Simulation summary

compound	space group	case	measured	theory	volume per atom [Å^3/atom]
Fe-Ir-Mn compound FeIrMn2	Fm-3m	-0.5% uniaxial strain parallel to [001]	-	DFT (PBE)	12.7
lead tin sulfide Pb3SnS4	P4/mmm	-	-	optB88-vdW	26.5
lithium vanadium fluoride Li3VF6	R-3	-	Li3VF6 (C2/c): volume = 10.46 Å³/atom (diffraction)	DFT (PBE)	10.9
indium gallium aluminum arsenide InGa2Al2As5	R3m	-	-	DFT (PBEsol)	23.8